compound; symmetry; theory; remark; result; experiment
monoclinic Cs6 Rb1 S1; C2/c, monoclinic; r²SCAN; -; "largest local moment 0.02 Bohr magnetons; Js 0.00 T; absolute DOS spin polarization at EF 0.00 %"; -
monoclinic F8 K2 Ni3; C2/m, monoclinic; r2SCAN+U; the magnetic order is undecided; "largest local moment 1.75 Bohr magnetons; Js 0.36 T; E(lowest non-FM order) − E(FM) 0.0 meV per magnetic atom"; -
Mn3Co2RuAs3; Amm2; r²SCAN; -; "largest local moment 3.76 Bohr magnetons; Js 1.19 T; absolute DOS spin polarization at EF 13 %; E(lowest non-FM order) − E(FM) 8 meV per magnetic atom"; -
tetragonal Cs2 F5 Mn1; P4/mmm, tetragonal; r²SCAN; -; "largest local moment 3.23 Bohr magnetons; Js 0.00 T; E(lowest non-FM order) − E(FM) -51 meV per magnetic atom"; -
orthorhombic Al1 Co2 Sc2; Immm, orthorhombic; r²SCAN; -; "largest local moment 0.83 Bohr magnetons; Js 0.00 T; absolute DOS spin polarization at EF 0.00 %; E(lowest non-FM order) − E(FM) -7 meV per magnetic atom"; -
orthorhombic B2 Co3 O6; Pnnm, orthorhombic; HSE; the magnetic order is undecided; "largest local moment 2.63 Bohr magnetons; Js 0.33 T; E(lowest non-FM order) − E(FM) -7 meV per magnetic atom"; -
monoclinic Ba4 Ga1 O1; P2_1/m, monoclinic; r²SCAN; -; "largest local moment 0.17 Bohr magnetons; Js 0.00 T; absolute DOS spin polarization at EF 0.00 %; E(lowest non-FM order) − E(FM) -6 meV per magnetic atom"; -
Cr2AlB2 MAB phase; -; r²SCAN; -; "largest local moment 0.76 Bohr magnetons; Js 0.00 T; absolute DOS spin polarization at EF 0.00 %; E(lowest non-FM order) − E(FM) -5 meV per magnetic atom"; -
Ni2Ge3O8; C2/m; r2SCAN+U; -; "largest local moment 1.68 Bohr magnetons; Js 0.00 T; E(lowest non-FM order) − E(FM) -2 meV per magnetic atom"; -
tetragonal Co2 Ge2 Nd1; I4/mmm, tetragonal; r2SCAN+rVV10; 4f moments left out; "largest local moment 1.06 Bohr magnetons; Js 0.00 T; absolute DOS spin polarization at EF 0.00 %; E(lowest non-FM order) − E(FM) -32 meV per magnetic atom"; -
monoclinic Fe1 Li4 O6 Sb1; C2, monoclinic; r2SCAN+U; -; "largest local moment 4.00 Bohr magnetons; Js 0.00 T; E(lowest non-FM order) − E(FM) -2 meV per magnetic atom"; -
LiMnSnO4; Imma; r2SCAN+U; -; "largest local moment 3.39 Bohr magnetons; Js 0.00 T; E(lowest non-FM order) − E(FM) -32 meV per magnetic atom"; -
tetragonal Ba3 O7 Sc2; I4/mmm, tetragonal; r²SCAN; the magnetic order is undecided; "largest local moment 0.38 Bohr magnetons; Js 0.12 T; absolute DOS spin polarization at EF 100 %; E(lowest non-FM order) − E(FM) 3 meV per magnetic atom"; -
monoclinic Li1 Ni4 O8; C2/m, monoclinic; r2SCAN+U; the magnetic order is undecided; "largest local moment 0.96 Bohr magnetons; Js 0.09 T; E(lowest non-FM order) − E(FM) 1 meV per magnetic atom"; -
Ho6OsO12; R-3; r²SCAN; "4f moments left out; the magnetic order is undecided"; "largest local moment 0.91 Bohr magnetons; Js 0.09 T; E(lowest non-FM order) − E(FM) -1 meV per magnetic atom"; -
rhombohedral Fe5 Ir1 Si2; R3m, rhombohedral; r²SCAN; -; "largest local moment 2.86 Bohr magnetons; Js 1.50 T; absolute DOS spin polarization at EF 8 %; E(lowest non-FM order) − E(FM) 35 meV per magnetic atom"; -
hexagonal Ga1 Rh1 Ti1; P6_3/mmc, hexagonal; r2SCAN+rVV10; -; "largest local moment 0.32 Bohr magnetons; Js 0.00 T; absolute DOS spin polarization at EF 0.00 %; E(lowest non-FM order) − E(FM) -10.5 meV per magnetic atom"; -
Mn3Co3Ga2; P-4m2; r²SCAN; -; "largest local moment 3.40 Bohr magnetons; Js 0.73 T; absolute DOS spin polarization at EF 74 %; E(lowest non-FM order) − E(FM) -97 meV per magnetic atom"; -
tetragonal Cu4 Ni3 Zn1; P4mm, tetragonal; r²SCAN; the magnetic order is undecided; "largest local moment 0.36 Bohr magnetons; Js 0.12 T; absolute DOS spin polarization at EF 53 %; E(lowest non-FM order) − E(FM) 1 meV per magnetic atom"; -
Ba2Cu3O5; Cmmm; r2SCAN+U; -; "largest local moment 0.57 Bohr magnetons; Js 0.00 T; E(lowest non-FM order) − E(FM) -162 meV per magnetic atom"; -
pyrochlore Lu2Mn2O7; -; r²SCAN; -; "largest local moment 2.57 Bohr magnetons; Js 0.59 T; E(lowest non-FM order) − E(FM) 1 meV per magnetic atom"; saturation moment per atom = 0.4727 μB (powder, 5 K, magnetization versus field)
CuC4N2H4Cl2; C2/m; r2SCAN+rVV10; the magnetic order is undecided; "largest local moment 0.61 Bohr magnetons; Js 0.08 T; E(lowest non-FM order) − E(FM) -6 meV per magnetic atom"; -
orthorhombic Al1 Fe2 Nd1; Pmma, orthorhombic; r2SCAN+rVV10; "4f moments left out; the magnetic order is undecided"; "largest local moment 2.51 Bohr magnetons; Js 0.66 T; absolute DOS spin polarization at EF 1 %; E(lowest non-FM order) − E(FM) 1 meV per magnetic atom"; -
orthorhombic Co3 Ge4 Zr2; Cmce, orthorhombic; r²SCAN; -; "largest local moment 0.74 Bohr magnetons; Js 0.00 T; absolute DOS spin polarization at EF 0.00 %; E(lowest non-FM order) − E(FM) -6 meV per magnetic atom"; -